{"formula": "H2HgF4", "sg": "C2/m", "case": "at 3 GPa", "xc": "PBE0", "theoretical direct gap Eg,dir [eV]": 5.247}
{"formula": "fergusonite yttrium orthotantalate", "sg": "#15", "xc": "DFT (PBEsol)", "remark": "without LO-TO splitting", "maximum zone-center phonon frequency (no LO-TO splitting) [1/cm]": 805, "expt.": "highest zone-centre phonon = 825 cm⁻¹ (powder, Raman at room temperature)"}
{"formula": "HfVS2Se2", "sg": "#12", "xc": "r2SCAN+rVV10", "unit-cell parameter a [Å]": 13.36, "lattice constant b [Å]": 3.521, "lattice constant c [Å]": 6.124, "density ρ [g/cm³]": 5.839, "mean nearest-neighbour distance [Å]": 2.475, "angle between the a and c axes of the conventional cell [deg]": 116.9}
{"formula": "Cs2AgAs", "sg": "#63", "case": "under biaxial strain of +4.5% in the (001) plane", "xc": "HISS+SOC", "theoretical direct gap Eg,dir [eV]": 1.801}
{"formula": "InAl3BP5", "sg": "#160", "xc": "PET-OMat-S (machine-learned potential)", "remark": "without LO-TO splitting", "maximum zone-center phonon frequency (no LO-TO splitting) [1/cm]": 701}
{"formula": "IrPt3", "sg": "#221", "xc": "r2SCAN meta-GGA", "resistivity ρ at 300 K [micro-ohm cm]": 9.1}
{"formula": "TiBiS2", "sg": "P-6m2", "case": "+3.6% shear strain between [11-20] and [0001]", "xc": "DFT (PBEsol)", "remark": "without LO-TO splitting", "maximum zone-center phonon frequency (no LO-TO splitting) [1/cm]": 411}
{"formula": "KSnS3", "sg": "P-1", "xc": "r2SCAN meta-GGA", "unit-cell parameter a [Å]": 6.640, "lattice constant b [Å]": 6.702, "lattice constant c [Å]": 7.774, "density ρ [g/cm³]": 3.016, "mean nearest-neighbour distance [Å]": 2.521, "shortest center-to-vertex distance in the S coordination polyhedron [Å]": 2.096}
{"formula": "NiYScSiO6", "sg": "#146", "xc": "r2SCAN meta-GGA", "magnetic moment [Bohr magnetons per atom]": 0.20}
{"formula": "cadmium monoxide (CdO)", "sg": "#225", "xc": "PET-OMAD-S (machine-learned potential)", "volume [Å³/atom]": 13.0, "expt.": "volume = 12.94 Å³/atom (diffraction)"}
{"formula": "Ba3Hf2O7", "sg": "#139", "case": "under biaxial strain of -1.5% in the (100) plane", "xc": "DFT (PBEsol)", "frequency of the lowest Γ-point optical mode (negative values denote imaginary frequencies) [1/cm]": 61.43, "mean electronic dielectric constant ε∞": 4.591, "n∞ (orientational average)": 2.143}
{"formula": "Ga3PSb2", "sg": "P3m1", "case": "at 1 GPa", "xc": "HSE06 hybrid DFT", "theoretical band gap [eV]": 0.00}
{"formula": "W3Se4Te2", "sg": "#164", "case": "constrained to the Zr3Se4Te2 lattice", "xc": "DFT-LDA", "theoretical band gap [eV]": 0.00}
{"formula": "K2BaMnBr6", "sg": "#164", "xc": "HSE06 hybrid DFT", "density ρ [g/cm³]": 3.028, "mean nearest-neighbour distance [Å]": 2.883, "unit-cell parameter a [Å]": 7.791, "lattice constant c [Å]": 7.823, "mean bond length at the K site for 9-fold coordination [Å]": 3.757}
{"formula": "Bi2ScAlO6", "sg": "#148", "xc": "r2SCAN meta-GGA", "remark": "doubtful", "reciprocal of the direction-averaged inverse hole effective mass [m₀]": 1.579}
{"formula": "Li2RaGeSe4", "sg": "#121", "xc": "B3PW91", "theoretical band gap [eV]": 2.83}
{"formula": "Na3VS3Se", "sg": "#160", "xc": "MACE-MPA-0 (machine-learned potential)", "remark": "without LO-TO splitting", "maximum zone-center phonon frequency (no LO-TO splitting) [1/cm]": 445}
{"formula": "RuCuBi2O6", "sg": "#146", "xc": "PBEsol+SOC", "remark": "not the ground state", "electronic density of states near the Fermi level (within about 0.2 eV) [states/eV per atom]": 0.595, "largest local magnetic moment (spin contribution) [μ_B]": 0.704, "largest single-atom μ_orb (magnitude) [μ_B]": 0.026}
{"formula": "Ga3AlN2P2", "sg": "P3m1", "case": "-0.75% uniaxial strain along [11-20]", "xc": "DFT (PBEsol)", "remark": "doubtful", "resistivity ρ at 300 K [micro-ohm cm]": 50.0}
{"formula": "In3AlPAs3", "sg": "#160", "case": "uniaxial [1-100] strain of +1.5%", "xc": "r2SCAN+D4", "volume [Å³/atom]": 26.2}
{"formula": "V3Pd6Zn2Cd", "sg": "#65", "xc": "r2SCAN+SOC", "remark": "doubtful: it includes the strain energy of another functional's geometry", "heat of formation [eV atom⁻¹]": -0.33}
{"formula": "Ba2CoAuN", "sg": "#123", "xc": "DFT (PBEsol)", "remark": "without LO-TO splitting", "maximum zone-center phonon frequency (no LO-TO splitting) [1/cm]": 806}
{"formula": "CdScAsSe", "sg": "#160", "xc": "DFT (PBEsol)", "Debye temperature from elastic constants [K]": 162.1}
{"formula": "germanium(IV) oxide (GeO2)", "sg": "#141", "xc": "PET-OMat-S (machine-learned potential)", "frequency of the lowest Γ-point optical mode (negative values denote imaginary frequencies) [1/cm]": 183.0}